DFT results

Sc$_2$W$_2$C$_3$ (001) surface (space group No. 12), 5.2 Å film
functional: HSE06
calculated band gap: 0.0 eV

NbVO$_5$ (space group No. 2)
functional: DD-r2SCANH
calculated band gap: 3.0 eV

Mg$_6$La$_2$Ge$_3$ (10$\bar{1}$0) surface (space group No. 189), 21.3 Å film
functional: PBEsol
calculated band gap: 0.0 eV

PtAu$_5$Cu$_6$ (space group No. 71)
functional: HSE03
calculated band gap: 0.0 eV

ZrMnPt$_2$ (100) surface (space group No. 139), 8.0 Å film
functional: mBEEF
calculated band gap: 0.0 eV

Al$_2$BP$_3$ (100) surface (space group No. 44), 7.2 Å film
functional: HSE12s
calculated band gap: 1.6 eV

Sr2Sb2Te, (101) film, about 12 Å thick (on the ordered crystal's own axes)
functional: HSE06
remark: doubtful
calculated band gap: 0.4 eV

ordered YAl$_{0.5}$Ga$_{0.5}$O$_3$ (space group No. 14)
functional: SCAN0
calculated band gap: 8.1 eV

DyPd2In (space group Fm-3m), (110) surface, 4.7 Å film
functional: PBEsol
calculated band gap: 0.0 eV

La$_4$In$_2$O (100) surface (space group No. 139), 12.2 Å film
functional: HSE03
calculated band gap: 0.0 eV

ordered K$_{0.5}$Na$_{0.5}$MgBi (space group No. 99)
functional: B1WC
calculated band gap: 0.9 eV

Mn$_3$Fe$_4$ (100) surface (space group No. 12), 8.0 Å film
functional: LDA
calculated band gap: 0.0 eV

CuSn$_4$ (101) surface (space group No. 125), 6.4 Å film
functional: HSE06
calculated band gap: 0.0 eV

Co$_2$AlSi, (110)-oriented film, about 8 Å thick (on the ordered crystal's own axes), with Zn for the outermost Al
functional: r²SCAN
calculated band gap: 0.0 eV

ordered BTe$_{0.25}$Se$_{0.75}$S (space group No. 1)
functional: rVV10
calculated band gap: 1.2 eV

NaAsS$_2$ (001) surface (space group No. 15), 11.0 Å film
functional: HSE12
calculated band gap: 2.2 eV
experiment: bulk NaAsS2 (P21/c): band gap 2.23 eV